First-principles data

formula & symmetry & case & theory & remark & result & experimental value \\
\hline
Cu$_2$NCl & P-4m2 & - & r2SCAN+rVV10 & - & density of electronic states g(E) within roughly 0.2 eV on either side of the Fermi level 0.439 states/eV per atom; mean Fermi speed 3.613 10⁵ m/s & - \\
fct FePt & - & at 10 GPa & WC & - & density of electronic states g(E) within roughly 0.2 eV on either side of the Fermi level 0.638 states/eV per atom; mean Fermi speed 5.236 10⁵ m/s; spin polarisation of the electronic states near the Fermi level -36.59 %; highest spin magnetic moment among all atomic sites 2.928 μB & FePt (P4/mmm): ordered moment = 2.8 μB (for Fe, by neutron diffraction, on a bulk sample) \\
Mn-Cu-Zn compound Mn$_3$CuZn$_4$ & Cmmm & - & LAK & - & density of electronic states g(E) within roughly 0.2 eV on either side of the Fermi level 0.530 states/eV per atom; spin polarisation of the electronic states near the Fermi level -39.40 %; highest spin magnetic moment among all atomic sites 3.638 μB & - \\
Ba$_2$HfCrO$_6$ (barium hafnium chromium oxide) & P4/mmm & - & PBE & - & density of electronic states g(E) within roughly 0.2 eV on either side of the Fermi level 0.386 states/eV per atom; spin polarisation of the electronic states near the Fermi level 100 %; highest spin magnetic moment among all atomic sites 1.945 μB & - \\
Hf2TaC3 & P-3m1 & - & WC & - & density of electronic states g(E) within roughly 0.2 eV on either side of the Fermi level 0.234 states/eV per atom & - \\
Cs2LiAsI6 & P4/mmm & - & PBE & - & density of electronic states g(E) within roughly 0.2 eV on either side of the Fermi level 0.365 states/eV per atom & - \\
SrPdZnGe$_2$ (strontium palladium zinc germanide) & I-4m2 & - & PBEsol & - & density of electronic states g(E) within roughly 0.2 eV on either side of the Fermi level 0.326 states/eV per atom & - \\
IrSi (iridium silicide) & Pm-3m & - & PBEsol & - & density of electronic states g(E) within roughly 0.2 eV on either side of the Fermi level 1.132 states/eV per atom & - \\
Fe-Pt-Ni compound FePt$_2$Ni & P4/mmm & +2% biaxial strain in the (110) plane & PBE & - & density of electronic states g(E) within roughly 0.2 eV on either side of the Fermi level 0.867 states/eV per atom; spin polarisation of the electronic states near the Fermi level -55.35 %; highest spin magnetic moment among all atomic sites 3.211 μB; energy relative to the unstrained structure 12.67 meV/atom; avg. in-plane stress (+ = tension) 7.265 GPa & - \\
PtHg2 & P4/mmm & +1.5% uniaxial strain along [110] & PBEsol & - & density of electronic states g(E) within roughly 0.2 eV on either side of the Fermi level 0.332 states/eV per atom; mean Fermi speed 9.199 10⁵ m/s; energy relative to the unstrained structure 0.480 meV/atom; σ$_{uniaxial}$ (tensile > 0) 0.430 GPa & - \\
TaAs2 & I4/mmm & - & PBEsol & - & density of electronic states g(E) within roughly 0.2 eV on either side of the Fermi level 0.439 states/eV per atom; mean Fermi speed 8.981 10⁵ m/s & - \\
Ta3Te2Se & P-6m2 & - & WC & - & density of electronic states g(E) within roughly 0.2 eV on either side of the Fermi level 0.795 states/eV per atom & - \\
Li$_2$NbOsS$_6$ (lithium niobium osmium sulfide) & R-3 & - & PBE & - & density of electronic states g(E) within roughly 0.2 eV on either side of the Fermi level 0.707 states/eV per atom & - \\
IrTe2 & P-3m1 & - & PBE & - & density of electronic states g(E) within roughly 0.2 eV on either side of the Fermi level 0.585 states/eV per atom; mean Fermi speed 5.926 10⁵ m/s & - \\
Sr$_2$ScReO$_6$ (strontium scandium rhenium oxide) & Fm-3m & +2.25% biaxial strain in the (001) plane, other dimensions held & r²SCAN & - & density of electronic states g(E) within roughly 0.2 eV on either side of the Fermi level 0.292 states/eV per atom & - \\
hcp Nb & - & - & PBEsol & - & density of electronic states g(E) within roughly 0.2 eV on either side of the Fermi level 1.394 states/eV per atom; mean Fermi speed 4.877 10⁵ m/s & - \\
A15 V$_3$Co & - & +1.6% biaxial strain in the (001) plane & PBEsol & doubtful & density of electronic states g(E) within roughly 0.2 eV on either side of the Fermi level 0.789 states/eV per atom; energy relative to the unstrained structure 9.106 meV/atom & - \\
Li-Al-Bi compound Li$_3$Al$_2$Bi$_2$ & C2/m & +2% biaxial strain in the (010) plane & PBEsol & - & density of electronic states g(E) within roughly 0.2 eV on either side of the Fermi level 0.238 states/eV per atom; energy relative to the unstrained structure 4.545 meV/atom; avg. in-plane stress (+ = tension) 1.588 GPa & - \\
TaVN$_2$ (tantalum vanadium nitride) & P-6m2 & - & PBEsol & doubtful & density of electronic states g(E) within roughly 0.2 eV on either side of the Fermi level 0.092 states/eV per atom & - \\
CuCo$_2$AlO$_4$ (copper cobalt aluminum oxide) & C2/m & +1.5% biaxial strain in the (001) plane, other dimensions held & PBEsol & - & density of electronic states g(E) within roughly 0.2 eV on either side of the Fermi level 0.346 states/eV per atom; energy relative to the unstrained structure 6.560 meV/atom; avg. in-plane stress (+ = tension) 7.212 GPa & - \\
NiAs-type PtPb & - & - & PBE & - & density of electronic states g(E) within roughly 0.2 eV on either side of the Fermi level 0.524 states/eV per atom; mean Fermi speed 7.435 10⁵ m/s & - \\
Ti-Co-Al compound Ti$_2$CoAl & P4/mmm & - & LDA & - & density of electronic states g(E) within roughly 0.2 eV on either side of the Fermi level 1.275 states/eV per atom; mean Fermi speed 1.727 10⁵ m/s; highest spin magnetic moment among all atomic sites 0.002 μB & - \\
Si5C3Ge2 & I-4m2 & +1.5% biaxial strain in the (001) plane & r²SCAN & - & density of electronic states g(E) within roughly 0.2 eV on either side of the Fermi level 0.130 states/eV per atom; energy relative to the unstrained structure 3.989 meV/atom; avg. in-plane stress (+ = tension) 2.763 GPa & - \\
HfTi$_2$IrSi$_4$ (hafnium titanium iridium silicide) & Pm & +2.4% biaxial strain in the (001) plane, other dimensions held & PBE & - & density of electronic states g(E) within roughly 0.2 eV on either side of the Fermi level 0.527 states/eV per atom; energy relative to the unstrained structure 18.45 meV/atom; avg. in-plane stress (+ = tension) 7.814 GPa & - \\